First-principles data

We ran r2SCAN meta-GGA on substitutional Ge on the Al site (Ge_Al) in InGaAlSb3 (Amm2) (1 in 4) and found that its lattice constant a is 17.03 Å, its lattice constant b is 5.840 Å, its lattice constant c is 6.111 Å, its mean distance from the doped site to its 8 nearest neighbours is 3.139 Å and its change in volume per atom is 0.548 %.
When PbSi4O9 (P-6c2) is calculated with r2SCAN meta-GGA, the lattice constant a is 6.416 Å, the lattice constant c is 9.419 Å, the density is 4.584 g/cm³, the mean distance to the nearest neighbour is 1.703 Å and the mean distance from Si to its 4 nearest neighbours is 1.661 Å.
We ran r2SCAN meta-GGA on substitutional Sn on the Fe site (Sn_Fe) (next to 8 Fe) in Fe11Si5 (Pm-3m) (9.09% Sn) and found that its lattice constant a is 5.597 Å, its mean distance from the doped site to its 8 nearest neighbours is 2.486 Å and its change in volume per atom is 3.387 %.
When substitutional Sn on the P site (Sn_P) (site 1 of 3) in Ga4Al2P3As3 (Pm) (1 in 6) is calculated with r2SCAN meta-GGA, the lattice constant a is 6.821 Å, the lattice constant b is 3.985 Å, the lattice constant c is 9.813 Å, the mean distance from the doped site to its 4 nearest neighbours is 2.575 Å and the change in volume per atom is 3.221 %.
When TaNbP2 (C2) is calculated with r2SCAN meta-GGA, the lattice constant a is 4.703 Å, the lattice constant b is 11.48 Å and the lattice constant c is 7.434 Å.
We ran HSE06 hybrid DFT on substitutional W on the Mo site (W_Mo) (site 1 of 2) in SrCaMo2O8 (I-4m2) (1 in 8) and found that its lattice constant a is 7.547 Å, its lattice constant c is 6.732 Å, its mean distance from the doped site to its 4 nearest neighbours is 1.773 Å and its change in volume per atom is 0.120 %.
When substitutional Cr on the vanadium site (Cr_V) in Ta2Nb3VC3 (P3m1) (1 in 4) is calculated with r2SCAN meta-GGA, the lattice constant a is 3.094 Å, the lattice constant c is 14.60 Å, the mean distance from the doped site to its 3 nearest neighbours is 2.046 Å and the change in volume per atom is -0.361 %.
We ran DFT (PBEsol) on a film with its surfaces parallel to the (100) planes of ZrPd2Zn2 (about 11 Å thick (on the ordered crystal's own axes)) and found that its lattice constant a is 2.840 Å, its lattice constant b is 7.356 Å, its mean distance to the nearest neighbour is 2.603 Å and its height between the outermost atoms is 9.562 Å.
When CuAu-ordered copper indium sulfide (P-4m2) is calculated with HSE06 hybrid DFT, the lattice constant a is 3.949 Å and the lattice constant c is 5.523 Å. Experimentally, it has a = 3.932, c = 5.498 Å (single crystal, single-crystal X-ray diffraction).
We ran r2SCAN meta-GGA on substitutional Pb on the Ti site (Pb_Ti) (next to 3 C and 1 N) in Ti8C3N2 (C2/m) (1 in 16) and found that its lattice constant a is 10.63 Å, its lattice constant b is 6.036 Å, its lattice constant c is 5.405 Å, its mean distance from the doped site to its 4 nearest neighbours is 2.488 Å and its change in volume per atom is 3.131 %.
When substitutional In on the Ga site (In_Ga) (site 1 of 4) in Ga4AlP3As2 (R3m) (1 in 16) is calculated with r2SCAN meta-GGA, the lattice constant a is 3.934 Å, the lattice constant c is 48.19 Å, the mean distance from the doped site to its 4 nearest neighbours is 2.540 Å and the change in volume per atom is 1.210 %.
We ran r2SCAN meta-GGA on Sb substituting for As in chalcopyrite CdGeAs2 (I-42d) (1 in 16) and found that its lattice constant a is 6.015 Å, its lattice constant c is 11.33 Å, its mean distance from the doped site to its 4 nearest neighbours is 2.689 Å and its change in volume per atom is 1.465 %.
When substitutional Bi on the Zr site (Bi_Zr) in SnZrS3 (Pnma) (1 in 8) is calculated with r2SCAN meta-GGA, the lattice constant a is 9.434 Å, the lattice constant b is 3.791 Å, the lattice constant c is 14.00 Å, the mean distance from the doped site to its 6 nearest neighbours is 2.756 Å and the change in volume per atom is 0.254 %.
When Ca3WN3 (P63/m) is calculated with r2SCAN meta-GGA, the lattice constant a is 7.575 Å and the lattice constant c is 5.001 Å.
When substitutional Po on the S site (Po_S) in Cd4SSeTe2 (I-42m) (1 in 4) is calculated with r2SCAN meta-GGA, the lattice constant a is 6.355 Å, the lattice constant c is 12.59 Å, the mean distance from the doped site to its 4 nearest neighbours is 2.880 Å and the change in volume per atom is 2.518 %.
When Zr2Rh2Ag (P4/mbm) is calculated with r2SCAN meta-GGA, the lattice constant a is 7.532 Å and the lattice constant c is 3.199 Å.
When substitutional S on the Se site (S_Se) in CsCuZnSe2 (Cmme) (6.25% S) is calculated with HSE06 hybrid DFT, the lattice constant a is 6.311 Å, the lattice constant b is 14.29 Å, the lattice constant c is 6.273 Å, the mean distance from the doped site to its 3 nearest neighbours is 2.311 Å and the change in volume per atom is -0.615 %.
We ran DFT (PBEsol) on SrFe2NAs (Cmcm) and found that its lattice constant a is 3.860 Å, its lattice constant b is 10.53 Å, its lattice constant c is 6.789 Å, its density is 6.939 g/cm³, its mean distance to the nearest neighbour is 2.040 Å and its shortest distance between two atoms is 1.727 Å.
We ran DFT (PBEsol) on Ga6PAs2Sb3 (P3m1) and found that its lattice constant a is 4.143 Å and its lattice constant c is 20.29 Å.
When CaIn2SnO6 (R3) is calculated with r2SCAN meta-GGA, the lattice constant a is 5.544 Å and the lattice constant c is 14.78 Å.
We ran r2SCAN meta-GGA on substitutional Ge on the Bi site (Ge_Bi) in Y2BiO2 (I4/mmm) (1 in 5) and found that its lattice constant a is 3.842 Å, its lattice constant c is 13.54 Å, its mean distance from the doped site to its 20 nearest neighbours is 3.725 Å and its change in volume per atom is -1.018 %.
When Cu substituting for Ir in IrRh (R-3m) (1 in 16) is calculated with r2SCAN meta-GGA, the lattice constant a is 2.699 Å, the lattice constant c is 13.21 Å, the mean distance from the doped site to its 12 nearest neighbours is 2.706 Å and the change in volume per atom is -0.480 %.
When IrN2 (P21/c) is calculated with r2SCAN meta-GGA, the lattice constant a is 4.855 Å, the lattice constant b is 4.914 Å, the lattice constant c is 4.894 Å, the density is 13.17 g/cm³, the mean distance to the nearest neighbour is 1.630 Å and the β of the conventional cell is 108.0 °.
We ran r2SCAN meta-GGA on Ga substituting for Zn (site 1 of 5) in MgZn5SeTe5 (P1) (1 in 10) and found that its lattice constant a is 4.317 Å, its lattice constant b is 7.133 Å, its lattice constant c is 11.41 Å, its mean distance from the doped site to its 4 nearest neighbours is 2.745 Å and its change in volume per atom is 1.500 %.
We ran r²SCAN+D3(BJ) on substitutional Bi on the Ta site (Bi_Ta) in 3R-tantalum diselenide (R3m) (11.1% Bi) and found that its lattice constant a is 3.516 Å, its lattice constant c is 19.31 Å, its mean distance from the doped site to its 6 nearest neighbours is 2.822 Å and its change in volume per atom is 3.998 %.
We ran r²SCAN+D3(BJ) on substitutional Mo on the Sb site (Mo_Sb) (site 1 of 3) in SbTe (P-3m1) (1 in 18) and found that its lattice constant a is 4.278 Å, its lattice constant c is 24.08 Å, its mean distance from the doped site to its 6 nearest neighbours is 2.847 Å and its change in volume per atom is -0.647 %.
We ran r2SCAN meta-GGA on substitutional Bi on the Si site (Bi_Si) in Y2Pd5Si2 (P4/mmm) (1 in 8) and found that its lattice constant a is 4.194 Å, its lattice constant c is 8.982 Å, its mean distance from the doped site to its 5 nearest neighbours is 2.687 Å and its change in volume per atom is 2.920 %.
When a (001) film of CrIr2 (about 8 Å thick ({0001} on the underlying hexagonal axes)) is calculated with DFT (PBEsol), the lattice constant a is 2.681 Å, the lattice constant b is 13.86 Å, the mean distance to the nearest neighbour is 2.540 Å and the height between the outermost atoms is 6.382 Å.
When Ca2IrPt3Al4 (P-4m2) is calculated with r2SCAN meta-GGA, the lattice constant a is 4.233 Å and the lattice constant c is 10.28 Å.
When Ta2Nb3 (Fmmm) is calculated with r2SCAN meta-GGA, the lattice constant a is 4.681 Å, the lattice constant b is 4.669 Å, the lattice constant c is 16.51 Å, the density is 11.79 g/cm³, the mean distance to the nearest neighbour is 2.852 Å and the mean distance from Nb to its 8 nearest neighbours is 2.860 Å.
When Nb substituting for Zn (site 2 of 2) in 4H-ZnS (P63mc) (1 in 16) is calculated with r2SCAN meta-GGA, the lattice constant a is 3.834 Å, the lattice constant c is 12.50 Å, the mean distance from the doped site to its 4 nearest neighbours is 2.450 Å and the change in volume per atom is 1.631 %.
When substitutional Zn on the Ga site (Zn_Ga) (next to 4 P) in In5Ga2P6As (R3m) (1 in 6) is calculated with r2SCAN meta-GGA, the lattice constant a is 4.096 Å, the lattice constant c is 70.77 Å, the mean distance from the doped site to its 4 nearest neighbours is 2.444 Å and the change in volume per atom is -0.247 %.